Computed values

* MgCd3Zn2S6 (P3m1): hybrid DFT (HSE06) calculated E_gap 2.51 eV
* Cs2H2Te (C2/c): hybrid DFT (HSE06) density 3.650 g/cc, mean distance to the closest neighbouring atom 2.535 Å, lattice constant a 11.11 Å, lattice constant b 6.309 Å, length of lattice vector c 10.98 Å, lattice angle β of the conventional cell 110.7 deg
* HfTiAg3 (P4mm): DFT-LDA magnetic moment per atom 0.04 Bohr magnetons per atom
* TaSi2 (C2/m), -3% uniaxial strain along [001]: DFT (r2SCAN) volume 16.0 Å³ per atom; vs lab value: unstrained TaSi2 (P6422): volume = 14.47 Å³/atom (diffraction)
* Zn3In2Se6 (R3), +0.75% [11-20] uniaxial strain: DFT (PBEsol) calculated E_gap 0.82 eV
* K2TlInSb2 (Cm): PET-MAD-S 1.6 (machine-learned potential) VRH shear modulus G 8.70 GPa, modulus of elasticity (Hill average) 22.79 GPa, Poisson's ratio from the Hill-averaged bulk and shear moduli 0.309, polycrystalline longitudinal sound velocity 2.572 km/s, transverse wave speed cT in a polycrystalline solid 1.352 km/s, elastic-constant Debye temperature TD 134.8 K
* Zn6S3Se2Te (R3m): hybrid DFT (HSE06) formation enthalpy -0.82 eV per atom
* Pb3Te2Br2 (C2/m), +1.5% biaxial strain in the (001) plane: DFT (r2SCAN) volume 39.3 Å³ per atom
* UAu2Sn (R-3m): hybrid DFT (HSE06) (remark: doubtful: it includes the strain energy of another functional's geometry) formation enthalpy -0.55 eV per atom
* Fe7InN2 (P4/mmm): SOGGA (remark: doubtful: it includes the strain energy of another functional's geometry) formation enthalpy -0.15 eV per atom
* In2S3 (R-3c), +1% [11-20] uniaxial strain: DFT (r2SCAN) volume 22.4 Å³ per atom; vs lab value: unstrained In2S3 (R-3c): volume = 21.83 Å³/atom (diffraction)
* Hf5C4As (Immm): GAM volume 13.8 Å³ per atom
* Ag12CuIn3 (P4/mmm): DFT (r2SCAN) volume 17.8 Å³ per atom
* Ag4Ba2SrCaBi4 (C2/m): PBEsol+D3 electronic density of states near the Fermi level (within about 0.4 eV) 0.104 states/eV per atom
* AgCu (P4/mmm), -1% [100] uniaxial strain: PET-OMAD-S (machine-learned potential) volume 14.0 Å³ per atom
* Cs2Rb2TeSe (C2/c), Imm2 ordering: DFT (r2SCAN) lattice constant a 12.05 Å, lattice constant b 16.94 Å, length of lattice vector c 8.528 Å, density 3.476 g/cc, mean distance to the closest neighbouring atom 3.614 Å